First-principles data

[r²SCAN+rVV10] monoclinic Ca₅Hg₃O₄Br₈ (Pm): dn_avg/dP = 21.81 10⁻³ per GPa, max. stress optical coefficient (SOC) = 28.6 per TPa, maximum M_2 (longitudinal acoustic mode) = 27.21 10⁻¹⁵ s³/kg, max. Brillouin FOM (n⁷p²/ρv) = 598.9 10⁻⁹ m² s/kg
[r²SCAN+rVV10] orthorhombic K₂CuGaP₂ (Pnma): volume per atom = 23 Å^3/atom
[r²SCAN] hexagonal Yb₃AuIn₃Ge₂ (P6̄2m): volume per atom = 23 Å^3/atom [observed: volume 22.77 Å³/atom (293 K, diffraction)]
[G0W0 with spin-orbit coupling] trigonal Sn₂SeCl₂ (P3̄m1): computed bandgap = 1.8 eV
[r²SCAN+rVV10] tetragonal FeGa₂Te₄ (I4̄): net magnetic moment μ = 0.0 μB/atom
[r²SCAN] BaPdAl2 (Cmcm): formation enthalpy = -0.6 eV atom⁻¹
[r²SCAN] monoclinic Pb₂Al₂O₅ (C2/c) (remark: without LO-TO splitting): highest-frequency Γ mode without LO–TO splitting = 915 cm⁻¹
[rVV10] monoclinic NbSe₂Br₂ (C2/m): volume per atom = 26 Å^3/atom [observed: volume 25.58 Å³/atom (293 K, diffraction)]
[r²SCAN] HfMoB2 (Amm2): net magnetic moment μ = 0.0 μB/atom
[r²SCAN] tetragonal Zr₅Si₃ (I4/mcm): volume per atom = 19 Å^3/atom [observed: Zr5Si3 (P63/mcm): volume 18.71 Å³/atom (diffraction)]
[r²SCAN] monoclinic Sc₂(CN₂)₃ (C2/m): high-frequency dielectric constant = 4.33
[HSE06] monoclinic Ag₂Mo₂O₇: computed bandgap = 3.2 eV [observed: Ag2Mo2O7 (P-1): band gap 2.63 eV (diffuse reflectance)]
[r²SCAN] trigonal Tl₂BaS₂ (P3̄m1): computed bandgap = 1.9 eV
[r²SCAN] rhombohedral Na₅Li₃Nb₈O₂₄ (R3): frequency of the lowest-lying optic mode at the zone centre = 58 cm⁻¹, highest zone-centre vibrational frequency including the LO shift = 913 cm⁻¹, mean infrared-active phonon frequency = 172 cm⁻¹
[r²SCAN] rhombohedral NaLi₄N (R3̄m): volume per atom = 18 Å^3/atom
[r²SCAN+D4] orthorhombic GeSiAsH (Pnma): m_e* = 0.33 m_e